Calculated properties

| Crystal | Symmetry | Case | Functional | Remark | Result | experiment |
|---|---|---|---|---|---|---|
| Fe5Pt2PdNi2 (110) | Pmmm | 6.4-Å-thick slab | HSE12s | doubtful: the cells may be in different spin or electronic states, so their differences needn't come from the stated change | density of states within about 0.2 eV of the Fermi energy 0.331 states/eV per atom; electron spin polarization in an energy window around E_F -9.85 %; largest local magnetic moment (spin contribution) 3.635 Bohr magnetons | - |
| Sc4Bi2O (100) | I4/mmm | 10.7-Å-thick slab | HSE | - | density of states within about 0.2 eV of the Fermi energy 0.612 states/eV per atom | - |
| Ti2TaMo2 (0001) | R-3m | 9.2-Å-thick slab | r²SCAN+SOC | - | density of states within about 0.2 eV of the Fermi energy 1.256 states/eV per atom | - |
| InGa2P3 (100) | C2/m | 6.0-Å-thick slab | DFT-LDA | doubtful: it includes the strain energy of another functional's geometry | surface energy per unit area 0.85 J m-2 | - |
| ThSi2-type yttrium disilicide | - | substitutional Al impurity at the Si site, substitution level 1/20 | DFT-LDA | doubtful: it includes the strain energy of another functional's geometry | substitution energy E_sub -0.10 eV | - |
| CaIn2Ga2 | I4/mmm | - | HSE | - | density of states within about 0.2 eV of the Fermi energy 0.224 states/eV per atom | - |
| HfWSi | Pnma | substitutional Li impurity at the W site, substitution level 1/8 | HISS | - | density of states within about 0.4 eV of the Fermi energy 0.267 states/eV per atom | - |
| In5GaN4As2 | P1 | - | HSE12 | - | density of states within about 0.4 eV of the Fermi energy 0.038 states/eV per atom | - |
| MAX-phase Ti2GaN | - | substitutional In impurity at the Ti site, 6.25% In-doped | r²SCAN+D3(BJ)-ATM | - | density of states within about 0.4 eV of the Fermi energy 0.425 states/eV per atom | - |
| Mg9Si5 | P63/m | substitutional Pb impurity at the Si site (site 3 of 3), substitution level 1/10 | optB88-vdW | doubtful: it includes the strain energy of another functional's geometry | substitution energy E_sub 0.42 eV | - |
| TaVSi | Pnma | - | HISS | - | density of states within about 0.4 eV of the Fermi energy 0.252 states/eV per atom | - |
| Ta2RhAl3 | P63/mmc | substitutional Nb impurity at the Ta site, substitution level 1/12 | r²SCAN | - | substitution energy E_sub -0.15 eV | - |
| BaAu6Si8 | R-3 | - | optB88-vdW | - | density of states within about 0.4 eV of the Fermi energy 0.361 states/eV per atom | - |
| ZrCo3B2 | R-3m | substitutional W impurity at the Zr site (site 1 of 2), substitution level 1/6 | v2-sregTM | - | density of states within about 0.4 eV of the Fermi energy 0.512 states/eV per atom | - |
| PtTe2 | - | Sn substituting for Pt in a sheet, 1 in 12 | r²SCAN | - | substitution energy E_sub 0.72 eV | - |
| GdNi4As2 (100) | P42/mnm | 14.4-Å-thick slab | PET-OMat-S (machine-learned potential) | - | surface energy per unit area 1.95 J m-2 | - |
| PtPdNi2 | R-3m | - | HSE | - | density of states within about 0.2 eV of the Fermi energy 0.262 states/eV per atom; electron spin polarization in an energy window around E_F -8.70 %; largest local magnetic moment (spin contribution) 1.145 Bohr magnetons | - |
| Hf3Si3N8 | C2 | substitutional Ga impurity at the Si site (site 2 of 2), substitution level 1/6 | LAK | - | calculated widest gap in the density of states around E_F 2.412 eV; calculated E_gap (HOMO-LUMO) 0.000 eV | - |
| Ta2PdS6 | C2/m | substitutional Ru impurity at the Ta site, substitution level 1/6 | PET-OMat-S (machine-learned potential) | doubtful: it includes the strain energy of another functional's geometry | substitution energy E_sub 3.17 eV | - |
| La2Al4SnSi3 | Amm2 | - | PET-OMat-S (machine-learned potential) | doubtful: it relaxed to a cell whose proportions differ from the given one's by over 8% | bulk modulus B 68 GPa | - |
| roquesite (copper indium disulfide) | - | - | HSE | - | ΔH_f -0.64 eV/atom | formation enthalpy -222 kJ/mol, or -0.574 eV per atom (give or take 0.034, from 902 to 1,110 K, by Knudsen-cell mass spectrometry) |
| Hf2Nb16C15 | C2/m | intermediate defect pair | HSE12 | - | density of states within about 0.4 eV of the Fermi energy 0.239 states/eV per atom | - |
| Ag3CuCo2Sn2 | R-3m | - | DFT-LDA | - | density of states within about 0.4 eV of the Fermi energy 0.641 states/eV per atom | - |
| ZrPtSe2Te2 | P3m1 | neutral Zr vacancy (next to 6 Se), simulation box of 36 atoms | HSE | - | density of states within about 0.4 eV of the Fermi energy 0.252 states/eV per atom | - |
| Ta6WMo | I4/mmm | neutral W-on-Mo antisite, 32-atom cell | r²SCAN | - | mean outward relaxation of the nearest neighbours around the defect 0.005 Å; maximum atomic displacement in the host lattice 0.014 Å | - |
| vanadium(IV) oxide (100) | P-1 | 4.6-Å-thick slab | GGA-PBEsol | - | electron affinity χ 4.58 eV | - |
| Sr2GeSe4 | Ama2 | substitutional I impurity at the Se site (3-fold site), substitution level 1/16 | r²SCAN+rVV10 | - | substitution energy E_sub 0.63 eV | - |
| PdAuCuSn2 | - | slab model of the (11-20) surface, thickness ≈ 9 Å, indices referred to the ordered cell | HSEsol | - | density of states within about 0.2 eV of the Fermi energy 0.299 states/eV per atom | - |
| GdO2 | C2/m | - | HISS | - | largest local magnetic moment (spin contribution) 6.924 Bohr magnetons | - |
| FeCoSb4 | P2/m | - | DFT-LDA | - | net magnetization 0.06 μB per atom | - |
| PtRh2S4 | I41/amd | - | GGA-PBEsol | - | density of states within about 0.4 eV of the Fermi energy 0.514 states/eV per atom | - |
| CrNiP | Pnma | - | GGA-PBEsol | not the ground state | net magnetization 0.42 μB per atom | net moment 0.272 μB/atom (with 9.7% by weight of a second CrNiP phase, at 4.2 K, from an Arrott plot of magnetisation, on a polycrystal) |